| Compound | Symmetry | System | Method | Remark | Result | expt. |
|---|---|---|---|---|---|---|
| Lu<sub>2</sub>C<sub>3</sub>N<sub>6</sub> | R-3c, no. 167 | - | r2SCAN-L | - | mean atomic volume 15.2 Å³ per atom | volume 15.13 Å³/atom (293 K, diffraction) |
| BaAu<sub>2</sub>Si | Pmmn, no. 59 | - | r2SCAN | - | crystallographic density D<sub>x</sub> 9.211 g/cm³; mean NN distance 2.732 Å; lattice constant a 4.552 Å; length of lattice vector b 6.991 Å; lattice parameter c 6.336 Å; ⟨d<sub>NN</sub>⟩ (Au site, 6-fold coordination) 2.775 Å | - |
| Ta<sub>2</sub>V<sub>2</sub>CN | Imm2, no. 44 | - | BEEF-vdW | doubtful: it includes the strain energy of another functional's geometry | ΔH<sub>f</sub> -0.53 eV/atom | - |
| NaLi2TaO4 | C2/m | - | SevenNet-l3i5 (machine-learned potential) | - | G<sub>Hill</sub> 37.21 GPa; Hill Young's modulus E<sub>H</sub> 89.65 GPa; highest zone-center phonon frequency of the computed cell 712.9 cm-1; Poisson's ratio ν<sub>H</sub> in the Hill approximation 0.205; longitudinal sound speed in the polycrystalline material 4.399 km/s; v<sub>t</sub> (polycrystal) 2.681 km/s | - |
| SrCdO2 | R-3m | - | PET-OMat-S (machine-learned potential) | without LO-TO splitting | highest optical phonon frequency at Γ 418 cm-1 | - |
| VWAuPt | Pmmm | - | PBEsol | without LO-TO splitting | highest optical phonon frequency at Γ 221 cm-1 | - |
| Li4Sn2Se3STe2 | P1 | - | HSE06 | - | electron effective mass m* 0.54 m_0 | - |
| Ta<sub>3</sub>Li<sub>2</sub> | I4/mmm, no. 139 | - | PBEsol | - | C<sub>33</sub> 68.03 GPa; C<sub>44</sub> 27.30 GPa; Poisson's ratio ν<sub>H</sub> in the Hill approximation 0.283; longitudinal sound speed in the polycrystalline material 3.214 km/s; v<sub>t</sub> (polycrystal) 1.769 km/s; θ<sub>D</sub> from the mean sound velocity 227.5 K | - |
| ordered CdSe<sub>0.2</sub>Te<sub>0.8</sub> | Imm2, no. 44 | - | PBEsol | - | bulk elastic modulus 43 GPa | - |
| YRu<sub>2</sub>Sb<sub>2</sub> | I4/mmm, no. 139 | - | HSE06 | - | bulk elastic modulus 136 GPa | - |
| SiTe2 | I-42d | +1.6% uniaxial strain along [001] | r2SCANh | - | computed VBM–CBM gap 1.83 eV | - |
| monoclinic LiAuPbTe2 | P2/c, no. 13 | - | N12 | - | directional harmonic mean hole mass ⟨1/m<sub>h</sub>*⟩⁻¹ 0.450 m_0 | - |
| Ti<sub>3</sub>CuZn<sub>2</sub> | P4mm, no. 99 | - | LDA | - | mean atomic volume 14.1 Å³ per atom | - |
| CdHg<sub>2</sub>STe<sub>2</sub> | C222, no. 21 | - | rSCAN | doubtful: it includes the strain energy of another functional's geometry | ΔH<sub>f</sub> -0.21 eV/atom | - |
| L10 NiPd | - | - | optB88-vdW | - | net magnetization 0.53 μ_B/atom | - |
| AlBP<sub>2</sub> | P3m1, no. 156 | at 5 GPa | SevenNet-l3i5 (machine-learned potential) | - | mean atomic volume 15.0 Å³ per atom | - |
| GeBi<sub>2</sub>Te<sub>4</sub> | R-3m, no. 166 | +0.75% uniaxial deformation along [1-100] | r2SCAN+rVV10 | - | mean strain normal to the load axis -0.223 % | - |
| YAgTe<sub>2</sub> | Pmm2, no. 25 | - | MS0 | - | electron effective mass m* 0.76 m_0 | - |
| Ge<sub>3</sub>Se<sub>2</sub>Te | P2<sub>1</sub>/m, no. 11 | - | GW (G0W0 from r2SCAN) | - | computed VBM–CBM gap 0.50 eV | - |
| PtAg<sub>3</sub> | Pm-3m, no. 221 | +3% uniaxial deformation along [111] | HSE06 | doubtful: differences from other cells or methods may come from unequal k-meshes, smearings or other settings | lowest ω<sub>opt</sub>(Γ) (< 0 if imaginary) 101.9 cm-1 | - |
| wurtzite cadmium selenide | - | +1% isotropic strain within the (10-10) plane | HSEsol | without LO-TO splitting | highest optical phonon frequency at Γ 187 cm-1 | - |
| Li<sub>3</sub>YSb<sub>2</sub> | P-3m1, no. 164 | - | r2SCAN | - | crystallographic density D<sub>x</sub> 4.585 g/cm³; mean NN distance 2.814 Å; lattice constant a 4.533 Å; lattice parameter c 7.188 Å; ⟨d<sub>NN</sub>⟩ (Sb site, 10-fold coordination) 3.008 Å | - |
| CdGa2Te2Se2 | C2 | - | WC | doubtful: it includes the strain energy of another functional's geometry | ΔH<sub>f</sub> -0.44 eV/atom | - |
| ordered RuGe<sub>0.5</sub>Si<sub>0.5</sub> | Fm-3m, no. 225 | - | HSE06 | - | N(E) within ~0.2 eV of E<sub>F</sub> 0.119 states/eV per atom | - |